Calculated properties

Calculations on vacancy-ordered double perovskite cesium hexabromozirconate in Fm3̄m with rev-vdW-DF2 yield a shear modulus (VRH average) of 7.87 GPa, a modulus of elasticity (Hill average) of 19.97 GPa, a C11 of 21.72 GPa, a C12 of 10.80 GPa and a C44 of 10.04 GPa.

With DFT-PBEsol, we obtain for Cu₄MnSe₄ in I4̄2m (at 8 GPa) (remark: without LO-TO splitting) a highest-frequency Γ mode without LO–TO splitting of 295 cm^-1.

In experiments on unstrained In2Ge2O7 (C2/m), the volume is 12.73 Å³/atom (300 K, diffraction). Calculations on thortveitite-type indium digermanate in C2/m ((001) plane strained biaxially by +0.5%) with DFT-PBEsol yield a mean atomic volume of 13.1 Å3/atom.

Calculations on Ta2NbIrNi2 in I4mm with SOGGA yield a calculated VBM–CBM gap of 0.00 eV.

Measurements on GaP0.25As0.75 (alloy, F-43m) find a band gap of 1.72 eV (film, photoluminescence). Calculations on ordered GaP₀.₂₅As₀.₇₅ in P4̄m2 (lattice fixed to that of Al₄PAs₃) with hybrid DFT (HSE06) yield a calculated VBM–CBM gap of 1.66 eV.

With DFT (r2SCAN), we obtain for Hf₃Sn in P6₃/mmc (remark: without LO-TO splitting) a highest-frequency Γ mode without LO–TO splitting of 162 cm^-1.

With PET-MAD-S 1.6+D3(BJ) (machine-learned potential), we obtain for HfTi₂S₆ in P3̄1m ((0001) plane strained biaxially by -1.5%, remaining dimensions unchanged) a strain-induced change in total energy of 5.192 meV per atom and a mean in-plane stress σ_∥ (positive = tensile) of -2.853 GPa.

With SevenNet-l3i5 (machine-learned potential), we obtain for Sr₃Sc₂Ag₂O₅Se₂ in I4/mmm a mean atomic volume of 17.5 Å3/atom.

With PBEsol+D3(BJ)+SOC, we obtain for LaZn₃Ga in I4mm a calculated VBM–CBM gap of 0.00 eV.

Calculations on WSTe in P3̄m1 ((0001) plane strained biaxially by +2.4%, remaining dimensions unchanged) with B1WC yield a calculated min. direct gap of 1.949 eV.

Calculations on CoNiP in P4/nmm with SevenNet-0 (machine-learned potential) yield a lowest zone-center optical phonon frequency (negative if imaginary) of 60.97 cm^-1.

With r2SCAN+SOC, we obtain for Cd4ZnSeTe4 in I-4m2 (-1.5% biaxial strain in the (001) plane) a calculated VBM–CBM gap of 0.82 eV.

With GFN1-xTB (tight binding), we obtain for ordered Ge₀.₇Si₀.₃ in Imm2 a mean atomic volume of 23.6 Å3/atom.

With DFT (r2SCAN), we obtain for HfAuCl₆ in P1̄ an electronic density of states near the Fermi level (within about 0.2 eV) of 0.584 states/eV per atom.

With SevenNet-l3i5 (machine-learned potential), we obtain for In3AlSb2As2 in C2 (at 0.5 GPa) a lowest zone-center optical phonon frequency (negative if imaginary) of 46.38 cm^-1.

With PBE0, we obtain for beta-selenium(IV) oxide a calculated VBM–CBM gap of 5.92 eV.

In experiments on Ba2NH (R-3m), the volume is 23.97 Å³/atom (293 K, diffraction). Calculations on barium hydride nitride in R3m with DFT-PBEsol yield a mean atomic volume of 22.8 Å3/atom.

With DFT-PBEsol, we obtain for Mn₂OsSi in Pmmm ((100) plane strained biaxially by +2.4%) (remark: doubtful) a lowest zone-center optical phonon frequency (negative if imaginary) of 117.7 cm^-1.

With hybrid DFT (HSE06), we obtain for TaNi₆Sn in P4/mmm an electronic density of states near the Fermi level (within about 0.2 eV) of 0.420 states/eV per atom, a shear modulus (VRH average) of 93.30 GPa, a modulus of elasticity (Hill average) of 243.0 GPa, a C11 of 302.4 GPa, a C12 of 158.0 GPa and a C13 of 158.7 GPa.

Experimentally, Zn2TiO4 (cubic inverse spinel, Fd-3m) has an optical gap of 3.56 eV (direct Tauc plot, phase assigned within multiphase powder, diffuse reflectance Tauc plot). Calculations on Zn2TiO4 in Imma with TASK yield a calculated VBM–CBM gap of 2.22 eV.

Calculations on B₂AsSb in P4̄m2 with hybrid DFT (HSE06) yield a mean atomic volume of 15.7 Å3/atom.

Calculations on Ca₄Bi₂O in I4/mmm with DFT-PBEsol yield a calculated min. direct gap of 1.031 eV.

Calculations on Zr2InC in R3m with hybrid DFT (HSE06) yield a calculated VBM–CBM gap of 0.00 eV.

Calculations on ordered NaBa₀.₅Sr₀.₅As in P4̄m2 with CAM-B3LYP yield a calculated VBM–CBM gap of 3.99 eV.